* Li2MgSnSe4 in I-4: r2SCAN+rVV10 calculated band gap 2.28 eV; vs measured: Li2MgSnSe4 (orthorhombic diamond-like, Pmn21): band gap 2.62 eV (powder, 300 K, UV-vis-NIR diffuse reflectance)
* RbMg4Sb3 in P4/mmm, at 8 GPa: LC-ωPBE+SOC calculated band gap 4.47 eV
* CsK2H2F in Immm: DFT (LDA) calculated band gap 2.84 eV
* Na2HfCl2Br4 in C2/m: DFT-HSE06 calculated band gap 4.43 eV
* Al3PAsSb in C222_1: DD-RSH-CAM calculated band gap 1.82 eV
* AlB2AsPSb in Cm: DFT-r2SCAN calculated band gap 0.57 eV
* InGa5Al2Sb8 in R3m: DFT (LDA) calculated band gap 0.00 eV
* La2CuAu in Amm2, on the lattice of La2PtAu: vdW-DF-C09 calculated band gap 0.00 eV
* AuGaSe2 in C2: DFT-HSE06 calculated band gap 2.28 eV
* MgGeP2O8 in C2/m, -2% uniaxial strain along [001]: B3PW91 calculated band gap 5.70 eV
* Ag2CdGeSeTe3 in Cm, +2% uniaxial strain along [100]: DFT-r2SCAN calculated band gap 0.16 eV
* PtPbF6 in R-3, on the lattice of PdPbF6: HSE12s (remark: doubtful: it relaxed to a cell whose proportions differ from the given one's by over 8%) calculated band gap 4.82 eV
* HfS2Br2 in P-1: HISS calculated band gap 2.97 eV
* TiNiCuAl in F-43m, at 8 GPa: BEEF-vdW calculated band gap 0.00 eV
* MgTiIrAl in F-43m: PBEsol+DMFT calculated band gap 0.89 eV
* ScZrRuPt in F-43m: BLYP calculated band gap 0.00 eV
* ordered Mg0.5Zn0.5Se in P-4m2, +2.25% shear strain between [100] and [001]: AK13 calculated band gap 3.40 eV
* LuMoO4Br in P-1: optB88-vdW calculated band gap 1.77 eV
* KNaSb2O4 in C2: PBE0 calculated band gap 3.70 eV
* TaNbWAg3 in Pm: SG4 calculated band gap 0.00 eV
* rubidium bisulfide in P2_1/m, -0.75% biaxial strain in the (010) plane: r2SCAN+D3(BJ)-ATM calculated band gap 3.75 eV
* BaPbHf2O6 in Imm2: DFT-PBEsol calculated band gap 3.56 eV
* YCuTe2O8 in P-1: DFT-HSE06 calculated band gap 0.00 eV
* PtSeS in P2/m: DFT (LDA) calculated band gap 0.34 eV
* zinc-blende beryllium selenide in F-43m: DFT (LDA) calculated band gap 2.50 eV; vs measured: band gap 4.0 eV
* Sn4S3O3 in Cm: HISS calculated band gap 1.73 eV
* silver plumbite in C2/c: DD-PBE0 calculated band gap 2.23 eV
* CsRbSbF5 in Amm2, +0.8% biaxial strain in the (100) plane: DFT-HSE06 calculated band gap 6.09 eV
* B3 zinc monoxide, -1.2% uniaxial strain along [001]: QSGW calculated band gap 3.82 eV; vs measured: unstrained ZnO (zinc blende, F-43m): band gap 3.27 eV
* ZrHfNbN3 in P3m1, -2.25% biaxial strain in the (0001) plane, other dimensions held: r2SCAN+SOC calculated band gap 0.00 eV
* SnZnSe2 in R3m, at 2 GPa: r2SCAN0 calculated band gap 1.47 eV
* CrB4 in Immm, -1.6% biaxial strain in the (001) plane: PBEsol+DMFT calculated band gap 0.00 eV